Calculated properties

PET-MAD-S 1.6+D3(BJ) (machine-learned potential) predicts that indium monosulfide (InS) [P63/mmc] (remark: without LO-TO splitting) has a maximum zone-center phonon frequency (no LO-TO splitting) of 304 1/cm. Measurements on InS (Pnnm) find a highest zone-centre phonon of 317.6 cm⁻¹ (single crystal, 300 K, Raman scattering).

MACE-MPA-0 (machine-learned potential) gives InAlSb2 [P-4m2] a lowest zone-center optical phonon frequency (negative if imaginary) of 53.88 1/cm.

PET-MAD-S 1.6 (machine-learned potential) predicts that D022 tantalum trialuminide [I4/mmm] has a volume of 15.6 Å³/atom. Experiment gives it a volume of 15.75 Å³/atom (293 K, diffraction).

GGA-PBEsol gives titanium dioxide (TiO2) [P3221] a lowest zone-center optical phonon frequency (negative if imaginary) of 20.82 1/cm and an average ε_∞ of 3.664. Experiment gives TiO2 (rutile, P42/mnm) an electronic permittivity of 7 (single crystal, direction not clearly stated).

PET-OMat-S (machine-learned potential) predicts that ordered FeSn0.5Si0.5 [P-6m2] has a volume of 15.4 Å³/atom.

PET-OMAD-S+D3(BJ) (machine-learned potential) predicts that antimony sulfoiodide (SbSI) [Pnma] (+2.25% uniaxial deformation along [001], cell otherwise fixed) has a ΔE vs. the undeformed cell of 1.548 meV atom⁻¹ and a uniaxial tensile stress (negative in compression) of 0.812 GPa.

revPBE predicts that Hf6GaPb [Pm-3] (on the lattice of Ta6GaPb) has a computed band gap of 0.00 eV.

GGA-PBEsol predicts that ordered Sc0.5In0.5N [R-3m] (P = 8 GPa) has a volume of 11.5 Å³/atom.

r²SCAN gives wurtzite beryllium telluride an elastic stiffness constant C33 of 140.2 GPa and an elastic stiffness constant C44 of 35.06 GPa.

r²SCAN gives HgPbSTe [Pmm2] a volume of 30.4 Å³/atom.

PET-OMAD-S (machine-learned potential) gives AlBrLiP [R3m] a formation energy per atom of -0.23 eV per atom.

GGA-PBEsol gives cupric oxide (CuO) [P63mc] a volume of 11.0 Å³/atom. In the lab, CuO (C2/c) shows a volume of 10.13 Å³/atom (diffraction).

PET-OMAD-S (machine-learned potential) gives CoV2Se4 [C2/m] (+1% uniaxial strain along [100]) a ΔE vs. the undeformed cell of 0.756 meV atom⁻¹ and a uniaxial tensile stress (negative in compression) of 1.497 GPa.

GGA-PBE gives GaN4Ti3 [Pm-3m] an electronic density of states near the Fermi level (within about 0.2 eV) of 0.444 states/eV per atom, an isotropic shear modulus μ (Hill approximation) of 122.9 GPa, an E_Hill of 316.1 GPa, an elastic stiffness constant C11 of 435.0 GPa, an elastic stiffness constant C12 of 151.8 GPa and an elastic stiffness constant C44 of 111.8 GPa.

SevenNet-l3i5 (machine-learned potential) gives ordered Mg0.75Zn0.25Se [Pm-3m] a lowest zone-center optical phonon frequency (negative if imaginary) of -61.13 1/cm.

r²SCAN predicts that stishovite (silica) (P = 5 GPa) (remark: without LO-TO splitting) has a maximum zone-center phonon frequency (no LO-TO splitting) of 977 1/cm. When SiO2 (rutile (stishovite), P42/mnm) at ambient pressure is measured, the highest zone-centre phonon is 967 cm⁻¹ (Raman scattering).

GGA-PBE gives MoNb3Se8 [Pmm2] ((010) in-plane biaxial strain of -1.5%) (remark: doubtful: the k-mesh, or the interpolation on it, may be too coarse) an electronic density of states near the Fermi level (within about 0.4 eV) of 0.628 states/eV per atom.

GGA-PBEsol gives Mo2Ta2W [Fmmm] (uniaxial strain ε = -1.6% along [001]) a volume of 16.1 Å³/atom.

HSE06@PBE predicts that zinc metastannate (ZnSnO3) [R32] ((0001) in-plane biaxial strain of -3.6%) has a computed band gap of 2.91 eV. When ZnSnO3 (phase not stated) is measured, the band gap is 3.5 eV (1e+20 carriers per cm³).

r2SCAN+rVV10 gives HfZrV2S8 [P2/m] (spins alternating (001) planes) a total magnetic moment per atom of 0.00 μB per atom.

GGA-PBEsol gives manganese selenide (MnSe) [P63/mmc] (remark: without LO-TO splitting) a maximum zone-center phonon frequency (no LO-TO splitting) of 194 1/cm.

GGA-PBE gives SbSe2Te2Ti [Pm] a volume of 30.5 Å³/atom.

MACE-MPA-0 (machine-learned potential) predicts that KLaO6Ru2 [Amm2] has a formation energy per atom of -1.80 eV per atom.

PET-MAD-S 1.6+D3(BJ) (machine-learned potential) gives Cl2Se3 [P21/c] (uniaxial strain ε = +2.4% along [100]) a ΔE vs. the undeformed cell of 0.949 meV atom⁻¹ and a uniaxial tensile stress (negative in compression) of 0.458 GPa.